hexagonal YAlO$_3$
functional: optB86b-vdW
formation energy from the elements: -3.45 eV per atom
observed: YAlO3 (perovskite, Pnma): formation enthalpy -1813.4 kJ/mol (298 K)

siderite (FeCO3) (R-3c)
functional: rev-vdW-DF2
mean atomic volume: 9.6 Å^3/atom
observed: volume 9.76 Å³/atom (diffraction)